Q: What does PBEsol give for the (100) MgAg₃ surface (space group I4/mmm) (8.2 Å thick)?
A: The work function φ is 4.12 eV.

Q: What does PBEsol give for the (101̄0) Pd₆GeSi₂ surface (space group P6̄2m) (11.3 Å thick)?
A: The work function φ is 4.82 eV.

Task: estimate the r2SCAN+rVV10 result for a sheet of graphite (C) (space group P63/mmc) (3 layers) (remark: doubtful).
Answer: work function φ 4.34 eV
Experiment gives C (graphene monolayer, P63/mmc) a work function of 4.47 eV (monolayer, UPS).

Task: estimate the r²SCAN result for the (112̄0) Ca₂N surface (space group R3̄m) (3.6 Å thick) (remark: doubtful).
Answer: work function φ 2.02 eV
As measured, Ca2N (R-3m) has a work function of 3.5 eV (photoemission).

Q: What does r2SCAN+rVV10 give for a (11-20) film of ZrB2 (about 9 Å thick, with Hf for the outermost Zr)?
A: The work function φ is 4.36 eV.

Task: estimate the PBE result for the (101̄0) VMoN₂ surface (space group P6₃/mmc) (12.1 Å thick).
Answer: work function φ 4.57 eV

Q: What does PBEsol give for the (100) surface of TiNbO4 (space group I-4m2) (7.8 Å film)?
A: The work function φ is 3.81 eV.

Q: What does PBEsol give for the (110) Ti₂NbN₃ surface (space group I4/mmm) (8.6 Å thick)?
A: The work function φ is 2.99 eV.

Task: estimate the PBE result for a (111) film of Al3Co (about 11 Å thick, with Ag for the outermost Al).
Answer: work function φ 4.74 eV

Task: estimate the PBEsol result for the (110) surface of LiAg2Ga (space group Fm-3m) (8.8 Å film).
Answer: work function φ 4.15 eV

Q: What does BLYP give for the (001) Ir₂Co₃ surface (space group Immm) (6.5 Å thick)?
A: The work function φ is 4.04 eV.

Q: What does PBE give for the (100) surface of Ti2CSi (space group Pmn21) (7.5 Å film)?
A: The work function φ is 3.74 eV.